Calculated properties

* tellurantimony (antimony telluride), copper-for-antimony substitution, 12.5% Cu-doped: HSE12 computed largest energy gap near the Fermi level 0.771 eV, computed gap between the highest occupied and lowest unoccupied levels 0.000 eV; vs expt.: undoped Sb2Te3 (R-3m): band gap 0.28 eV
* B$_6$As$_5$Sb [Pm, No. 6], neutral missing arsenic atom (site 1 of 5), supercell of 48 atoms: r2SCAN meta-GGA computed largest energy gap near the Fermi level 0.207 eV, computed gap between the highest occupied and lowest unoccupied levels 0.000 eV
* Rb$_2$ThSnS$_4$ [P2/m, No. 10], neutral missing sulfur atom (next to 2 Sn and 1 Th), supercell of 32 atoms: rMS-RPBEl (remark: doubtful) computed largest energy gap near the Fermi level 0.873 eV
* cesium manganese chloride [Pm$\bar{3}$m, No. 221], strontium-for-manganese substitution, 1/8 substitution: HSE06 hybrid DFT computed largest energy gap near the Fermi level 5.039 eV, computed gap between the highest occupied and lowest unoccupied levels 5.039 eV, net spin magnetic moment per cell 5 μ_B, maximum spin magnetic moment on a single atom 4.629 μ_B
* Hg$_2$Zn$_3$Te$_5$ [Cm, No. 8]: HSE06 hybrid DFT computed largest energy gap near the Fermi level 0.956 eV, computed gap between the highest occupied and lowest unoccupied levels 0.956 eV
* Cu2CdGeSe2Te2 [C2]: HSE06 hybrid DFT (remark: doubtful) computed largest energy gap near the Fermi level 0.766 eV
* InSiTe$_3$ [P$\bar{3}$1m, No. 162]: GW (G₀W₀@r2SCAN) computed largest energy gap near the Fermi level 0.903 eV, computed gap between the highest occupied and lowest unoccupied levels 0.903 eV
* Sc7NiCl12 [R-3]: SOGGA11 computed largest energy gap near the Fermi level 0.296 eV, computed gap between the highest occupied and lowest unoccupied levels 0.077 eV
* CsNaHgTe$_2$ [C2/m, No. 12], neutral missing sodium atom, supercell of 30 atoms: HSE06 hybrid DFT computed largest energy gap near the Fermi level 2.002 eV, computed gap between the highest occupied and lowest unoccupied levels 0.000 eV, net spin magnetic moment per cell 1 μ_B, maximum spin magnetic moment on a single atom 0.151 μ_B
* Hg$_5$O$_4$Br$_2$ [Ibam, No. 72], zinc-for-mercury substitution (site 1 of 3), 1/20 substitution: HSE12+SOC computed largest energy gap near the Fermi level 1.728 eV, computed gap between the highest occupied and lowest unoccupied levels 1.728 eV
* SiO2 [P1], Pd substituting for Si (site 2 of 4), 1 in 8: optB88-vdW computed largest energy gap near the Fermi level 2.878 eV, computed gap between the highest occupied and lowest unoccupied levels 0.563 eV; vs expt.: undoped SiO2 (amorphous, fused silica): band gap 8.9 eV
* Ga$_2$AlAs$_3$ [Cc, No. 9]: HSE06 hybrid DFT computed largest energy gap near the Fermi level 1.752 eV, computed gap between the highest occupied and lowest unoccupied levels 1.752 eV